DFT results

Q: What does BEEF-vdW give for cubic BaTiO3 (Pm-3m)?
A: The calculated smallest direct band-gap energy E_g,dir is 1.91 eV.
Experiment gives it a band gap of 3.41 eV (thermal gap from high-temperature equilibrium conductivity (above 600 C), conductivity minimum vs PO2).

Task: estimate the r2SCAN meta-GGA result for MgCu2-type CaAl2.
Answer: V/N 21.1 A^3/atom
Experimentally, it has a volume of 21.49 Å³/atom (diffraction).

Task: estimate the OFR2 result for Heusler Ni2MnSn (Fm-3m).
Answer: total magnetic moment per atom 1.04 μ_B/atom
In experiments on it, the saturation moment per atom is 1.002 μB (low-temperature magnetization).

Task: estimate the r2SCAN+D3 result for chromite (FeCr2O4) (remark: D3 may have made this false).
Answer: V/N 10.3 A^3/atom
Experimentally, it has a volume of 10.50 Å³/atom (diffraction).

Q: What does optB88-vdW give for Gd(NO3)(OH)2 (P21)?
A: The cell parameter a is 6.321 Å, the cell length b is 3.733 Å, the c-axis length is 7.739 Å and the β angle is 96.66 °.

Q: What does vdW-DF3-opt2 give for MnPt (P4/mmm)?
A: The E_form is -0.45 eV/atom.

Q: What does HSE06 hybrid DFT give for hetaerolite (ZnMn2O4)?
A: The calculated energy gap is 3.09 eV.
In experiments on it, the band gap is 1.7 eV (spinel, p-type).

Task: estimate the rev-vdW-DF2 result for 2H-MoSe2 (P63/mmc).
Answer: calculated energy gap 0.81 eV
Experimentally, it has a band gap of 1.1 eV (n-type).

Task: estimate the HSE06 hybrid DFT result for Cs2AgBiCl6 double perovskite (Fm-3m).
Answer: stiffness matrix element C33 36.5 GPa, stiffness matrix element C44 7.8 GPa and stiffness matrix element C66 7.8 GPa
As measured, Cs2AgBiCl6 (Fm-3m) has a C44 of 8.55 GPa (single crystal, 293 K, Brillouin light scattering).

Task: estimate the revPBE result for Li3NiCoMnO6 (C2).
Answer: V/N 8.8 A^3/atom

Task: estimate the HSE06 hybrid DFT result for RbFeMo2O8 (P-3m1).
Answer: V/N 18.0 A^3/atom

Q: What does MS2 give for rock-salt SrSe?
A: The orientation-averaged shear modulus G is 30.2 GPa, the Young's modulus of a randomly oriented polycrystal is 74.2 GPa, the Poisson's ratio of a randomly oriented polycrystal is 0.230, the stiffness matrix element C11 is 107 GPa, the stiffness matrix element C12 is 15.2 GPa and the stiffness matrix element C13 is 15.2 GPa.